{"formula": "GeSi11", "sg": "Cm", "case": "+3.6% biaxial strain in the (001) plane", "xc": "GGA-PBEsol", "remark": "doubtful: the gap is so narrow that the bands may be crossed or inverted", "theoretical smallest direct gap [eV]": 0.522}
{"formula": "SnSi5Ge6", "sg": "Pmm2", "xc": "r²SCAN", "theoretical smallest direct gap [eV]": 0.459}
{"formula": "trigonal In2O3", "sg": "P-3m1", "lab value": "In2O3 (Ia-3): optical gap 3.7 eV", "xc": "LDA", "theoretical smallest direct gap [eV]": 0.682}
{"formula": "rutile HfO2", "sg": "P42/mnm", "lab value": "HfO2 (monoclinic, P21/c): smallest direct gap 5.61 eV (powder, 300 K, diffuse reflectance)", "xc": "PBEsol0", "theoretical smallest direct gap [eV]": 6.278}